{"formula": "orthorhombic SnPbO3", "sg": "Amm2", "xc": "AM05", "volume [Å³/atom]": 14, "expt.": "SnPbO3 (Fd-3m): volume 15.39 Å³/atom (diffraction)"}
{"formula": "monoclinic SnZr3S2Se6", "sg": "Pm", "xc": "PBE+D3(BJ)", "volume [Å³/atom]": 24}
{"formula": "K2PbSnO3", "sg": "C2", "case": "+1% biaxial strain in the (001) plane", "xc": "SevenNet-l3i5 (machine-learned potential)", "volume [Å³/atom]": 23}
{"formula": "Sn3N4", "sg": "P31c", "xc": "PBEsol", "volume [Å³/atom]": 17}
{"formula": "triclinic AlGa3As2Sb2", "sg": "P1", "case": "P1-ordered, unlike-pair fraction 42%", "xc": "PBE", "volume [Å³/atom]": 27}
{"formula": "wurtzite AlN", "sg": "P63mc", "xc": "PET-OMAD-S (machine-learned potential)", "volume [Å³/atom]": 10, "expt.": "volume 10.43 Å³/atom (diffraction)"}
{"formula": "monoclinic PtNi5Ge2Si4", "sg": "Pm", "xc": "MACE-MPA-0 (machine-learned potential)", "volume [Å³/atom]": 13}
{"formula": "wurtzite CdS", "xc": "PBEsol", "volume [Å³/atom]": 25, "expt.": "volume 25.12 Å³/atom (diffraction)"}